Calculated properties

formula & symmetry & case & theory & remark & calculated energy gap [eV] & experimental value \\
\hline
4H-SiC & P63mc & at 3 GPa & r2SCAN & - & 2.64 & SiC (4H, P63mc) at ambient pressure: band gap = 3.3 eV \\
Li$_4$CuAsF$_3$ & P6/mmm & +0.75% uniaxial strain along [0001] & LDA & - & 0.00 & - \\
yttrium tantalate (YTaO$_4$) & P-4m2 & at 3 GPa & GW (G0W0 from PBE) & - & 3.63 & YTaO4 (phase not stated) at ambient pressure: optical gap = 5.0 eV (luminescence excitation spectrum) \\
BiGaO$_3$ & R3c & - & PBEsol & - & 3.03 & - \\
Sn2GeSiO8 & Cmmm & +0.75% uniaxial strain along [010] & PBEsol & - & 1.35 & - \\
ordered Ge$_{0.25}$Si$_{0.75}$O$_2$ & C2 & -1% uniaxial strain along [010] & optB88-vdW & - & 4.78 & - \\
Ni$_4$AuCuSn$_2$ & Amm2 & +1% uniaxial strain along [100], other dimensions held & WC & - & 0.00 & - \\
hexagonal InFeO$_3$ & - & - & PBEsol & - & 0.00 & - \\
MnFeCo2Ni4 & Pmm2 & +0.5% uniaxial strain along [001] & PBEsol & - & 0.00 & - \\
GeSb$_2$S$_4$ & - & ultrathin sheet & PBE & doubtful: the gap is so narrow that the bands may be crossed or inverted & 0.04 & - \\
TaWTe4 & - & sheet & RPBE & - & 0.00 & - \\
Mg$_3$CTe & Pm-3m & +1.6% biaxial strain in the (001) plane & PBE0@PBE & - & 1.97 & - \\
CoPt$_2$Ni & Pmm2 & - & PBE & - & 0.00 & - \\
ordered In$_{0.5}$Ga$_{0.5}$N & P3m1 & +1.2% shear strain between [0001] and [1-100] & HSE06@PBE & - & 1.34 & In0.5Ga0.5N (alloy, wurtzite, P63mc): band gap = 1.75 eV (film, 295 K, optical absorption) \\
Pt$_7$NiGe$_4$Si$_4$ & Pm & +1.5% biaxial strain in the (001) plane & AM05 & - & 0.00 & - \\
ordered Hf$_{0.5}$Ti$_{0.5}$NbO$_4$ & Pm & +1.2% uniaxial strain along [100] & LDA & - & 0.00 & - \\
Janus SnSSe & P3m1 & - & GW (G0W0 from PBE) & - & 1.37 & SnSSe (alloy, P-3m1): band gap = 1.59 eV (nanostructure, diffuse reflectance) \\
Cd$_2$ZnS$_3$ & I-4m2 & - & HSE06@PBE & - & 2.16 & - \\
AlTaO4 & Pbcn & -3% biaxial strain in the (100) plane, other dimensions held & HSE06@PBE & doubtful: the k-points may have missed a band edge, or a crossing of bands & 5.43 & - \\
MnCuGa$_2$ & P4/mmm & - & MS2 & - & 0.00 & - \\
La$_2$MnNiO$_6$ & Fm-3m & - & LDA & doubtful: the gap is so narrow that the bands may be crossed or inverted & 0.12 & La2MnNiO6 (P21/c): optical gap = 1.42 eV (assuming direct allowed transitions, at an unstated temperature, from a Tauc plot of absorption, on a polycrystal) \\
palladium (Pd) & - & at 2.5 GPa & PBEsol & - & 0.00 & Pd (Fm-3m) at ambient pressure: band gap = 0 eV (a metal, no gap) \\
wurtzite boron nitride & - & +0.75% biaxial strain in the (0001) plane & mBJ & - & 6.77 & unstrained BN (hexagonal, P63/mmc): band gap = 6.0 eV (direct) \\
indium nitride (InN) & - & - & PBE0 & - & 1.09 & band gap = 0.7 eV (300 K, direct) \\
AlBN$_2$ & P-62m & at 4 GPa & GLLB-SC & - & 4.41 & - \\
magnesium silicon arsenide (MgSiAs$_2$) & P3m1 & - & r2SCAN & - & 0.00 & MgSiAs2 (I-42d): band gap = 1.83 eV \\
GeSi3 & Cm & +2% uniaxial strain along [001], other dimensions held & PBE0 & - & 1.62 & - \\
FeSe & - & sheet, +2% uniaxial strain along a shortest lattice vector, other dimensions held & LDA & doubtful & 0.00 & - \\
cubic CsPbBr3 & Pm-3m & at 2 GPa & PBE+D3(BJ) & - & 1.29 & - \\
BaSnO3 & Pm-3m & at 8 GPa & r²SCAN0 & - & 4.42 & BaSnO3 (cubic perovskite, Pm-3m) at ambient pressure: band gap = 3.0 eV (indirect, approximate) \\
ordered Sb$_2$S$_{1.5}$Se$_{1.5}$ & P2$_1$/m & +1% biaxial strain in the (001) plane & HSE06 & - & 1.35 & Sb2S1.5Se1.5 (alloy, Pnma): band gap = 1.33 eV (nanostructure, optical absorption) \\
YSeH & P-6m2 & - & PBE0@PBE & - & 2.96 & - \\